Calculated properties

compound & space group & method & result & expt. \\
\hline
tetragonal Ba3 Ir2 O7 & I4/mmm, tetragonal & r2SCAN meta-GGA & bare plasma frequency ωpl 2.67 eV; root mean square (RMS) electron velocity on the Fermi surface 3.13 ×10⁵ m/s; product of resistivity and mean free path 22.6 ×10⁻¹⁶ Ω m²; lowest free-carrier plasma energy 0.18 eV; largest principal plasma frequency 3.27 eV; ρλ along the most favorable axis 15.1 ×10⁻¹⁶ Ω m² & - \\
orthorhombic Cu1 La2 Rb1 S1 Se3 & Cmcm, orthorhombic & r2SCAN+rVV10 & mean atoms-in-molecules (AIM) basin volume for Rb 27.6 Å3; mean atoms-in-molecules (AIM) basin volume for La 21.7 Å3; mean atoms-in-molecules (AIM) basin volume for Cu 15.2 Å3; mean atoms-in-molecules (AIM) basin volume for Se 36.6 Å3; mean atoms-in-molecules (AIM) basin volume for S 30.1 Å3 & - \\
K3TiF8 & Cmcm & HSE06 hybrid DFT & maximum absolute local magnetic moment on F (atomic-sphere integration) 0.48 μB & - \\
monoclinic Na1 O5 Pt1 S1 & C2/c, monoclinic & HSE06 hybrid DFT & maximum absolute local magnetic moment on Pt (atomic-sphere integration) 0.29 μB & - \\
hexagonal N3 Si1 Ti4 & P63/mmc, hexagonal & r2SCAN meta-GGA & imaginary part of the interband dielectric function at 3 eV 6.8; imaginary part of the interband dielectric function at 5 eV 8.4 & - \\
monoclinic Ca2 O6 Sn1 V1 & P21/c, monoclinic & r2SCAN+U & mean atoms-in-molecules (AIM) basin volume for Ca 11.3 Å3; mean atoms-in-molecules (AIM) basin volume for Sn 9.6 Å3; mean atoms-in-molecules (AIM) basin volume for V 6.8 Å3; mean atoms-in-molecules (AIM) basin volume for O 12.8 Å3 & - \\
orthorhombic Mg5 Y3 & Cmmm, orthorhombic & r2SCAN meta-GGA & K0 42 GPa & - \\
orthorhombic Ba2 Cr1 F6 & Cmce, orthorhombic & r2SCAN+U & D_calc 5.17 g cm⁻³ & - \\
monoclinic Cr1 Fe5 & C2/m, monoclinic & r2SCAN meta-GGA & elastic stiffness C46 0.3 GPa & - \\
hexagonal Cu1 O1 Se1 Sr1 & P63mc, hexagonal & r2SCAN meta-GGA & zz component of the Sr electric-field-gradient tensor in its principal axis system 9.63 ×10²¹ V/m²; strontium electric field gradient (EFG) asymmetry parameter 0.00; abs(CQ) for Sr 71.0 MHz; highest NQR transition frequency for Sr 11.8 MHz; zz component of the Cu electric-field-gradient tensor in its principal axis system -1.78 ×10²¹ V/m²; copper electric field gradient (EFG) asymmetry parameter 0.00 & - \\
tetragonal Hf1 Ir3 Y2 & P4/mmm, tetragonal & r2SCAN meta-GGA & rigidity modulus 55.0 GPa; Young modulus 148 GPa; ν 0.34; D_calc 13.5 g cm⁻³; bulk modulus 157 GPa; universal anisotropy factor AU 0.08 & - \\
rhombohedral Ba2 Br6 Na1 Tl1 & R3, rhombohedral & r2SCAN+rVV10 & average volume per atom 39 A^3/atom & - \\
cubic silver orthoarsenate (Ag3AsO4) & P-43n, cubic & r2SCAN meta-GGA & highest NQR transition frequency for O 2.14 MHz & - \\
CsPdCr2O8 & P-3 & r2SCAN shifted to the HSE06 gap & refractive index in the long-wavelength limit 2.29; high-frequency dielectric constant 5.24; n(589 nm) 2.71; optical birefringence (λ → ∞) 0.221; Δn at 589 nm 1.301; lowest photon energy with direct absorption coefficient α_dir ≥ 1 μm⁻¹ 1.82 eV & - \\
CsAgH2Cl4 & I222 & r2SCAN+rVV10 shifted to the HSE06 gap & refractive index in the long-wavelength limit 1.68; high-frequency dielectric constant 2.84; n(589 nm) 1.71; optical birefringence (λ → ∞) 0.108; Δn at 589 nm 0.115; Abbe value 44 & - \\
tetragonal La2 Mg1 Pd3 Si4 & P-4m2, tetragonal & r2SCAN meta-GGA & σ_abs/V for a small spherical nanoparticle in water at λ = 400–700 nm 19 μm²/μm³; σ_abs/V for a small spherical nanoparticle in water at λ = 700–1350 nm 7.8 μm²/μm³ & - \\
tetragonal Mn1 Te2 Zn1 & P-4m2, tetragonal & HSE06 hybrid DFT & calculated band gap 2.6 eV & Mn1 Te2 Zn1 (alloy, F-43m): optical gap 2.0 eV (UV-vis-NIR absorption edge) \\
Zr3TiRh2 & P4mm & r2SCAN meta-GGA & bare plasma frequency ωpl 3.62 eV; root mean square (RMS) electron velocity on the Fermi surface 3.63 ×10⁵ m/s; product of resistivity and mean free path 14.9 ×10⁻¹⁶ Ω m²; lowest free-carrier plasma energy 2.98 eV; largest principal plasma frequency 3.90 eV; ρλ along the most favorable axis 13.0 ×10⁻¹⁶ Ω m² & - \\
monoclinic F1 Hf1 O4 V1 & C2/m, monoclinic & r2SCAN shifted to the HSE06 gap & lowest photon energy with direct absorption coefficient α_dir ≥ 1 μm⁻¹ 4.57 eV; calculated E_onset − Eg 0.28 eV; lowest photon energy with direct absorption coefficient α_dir ≥ 10 μm⁻¹ 4.72 eV; coefficient of direct absorption for 589 nm light 0.00 per μm; photovoltaic efficiency limit of a 0.5 μm film from direct optical transitions 0.0 % & - \\
orthorhombic Ni4 Ru1 W1 & Cmmm, orthorhombic & r2SCAN meta-GGA & elastic stiffness C44 170 GPa; elastic stiffness C55 130 GPa; elastic stiffness C66 168 GPa & - \\
SrCu3Zr4O12 & Im-3 & HSE06 hybrid DFT & maximum absolute local magnetic moment on Cu (atomic-sphere integration) 0.74 μB & - \\
tetragonal La1 O1 Sb1 Te2 & P4/nmm, tetragonal & HSE06 hybrid DFT & calculated band gap 0.0 eV & - \\
monoclinic F1 I1 O1 Ra2 & C2/m, monoclinic & r2SCAN+rVV10 shifted to the HSE06 gap & lowest photon energy with direct absorption coefficient α_dir ≥ 1 μm⁻¹ 4.23 eV; calculated E_onset − Eg 0.46 eV; lowest photon energy with direct absorption coefficient α_dir ≥ 10 μm⁻¹ 5.35 eV; coefficient of direct absorption for 589 nm light 0.00 per μm; photovoltaic efficiency limit of a 0.5 μm film from direct optical transitions 0.0 % & - \\
tetragonal Ge1 O4 Ti1 & I-4m2, tetragonal & r2SCAN meta-GGA & rigidity modulus 76.4 GPa; Young modulus 204 GPa; ν 0.33; D_calc 4.65 g cm⁻³; bulk modulus 203 GPa; universal anisotropy factor AU 0.33 & - \\